DFT results

| crystal | space group | functional | result |
|---|---|---|---|
| monoclinic neodymium dititanate | P21, no. 4 | the Hubbard-I limit (on PBEsol, with multiplets scaled to measurement) | f ion's valence in the Hubbard-I limit 3; energy to bring an electron from the filled bands into the f shell, in the Hubbard-I limit 5.4 eV |
| YbBr2 | Pbcn | the Hubbard-I limit (on PBEsol, with multiplets scaled to measurement) | f ion's valence in the Hubbard-I limit 2 |
| EuSnCl4 | P4/mmm | the Hubbard-I limit (on PBEsol, with multiplets scaled to measurement) | f ion's valence in the Hubbard-I limit 2 |
| dysprosium monoarsenide | Fm-3m, no. 225 | the Hubbard-I limit (on PBEsol, with multiplets scaled to measurement) | f ion's valence in the Hubbard-I limit 3; energy to bring an electron from the filled bands into the f shell, in the Hubbard-I limit 3.2 eV |
| TmCsS2 | P63/mmc, no. 194 | the Hubbard-I limit (on PBEsol, with multiplets scaled to measurement) | f ion's valence in the Hubbard-I limit 3; energy to bring an electron from the filled bands into the f shell, in the Hubbard-I limit 3.5 eV |
| DyHS | P-6m2, no. 187 | the Hubbard-I limit (on PBEsol, with multiplets scaled to measurement) | f ion's valence in the Hubbard-I limit 3; energy to bring an electron from the filled bands into the f shell, in the Hubbard-I limit 4.4 eV |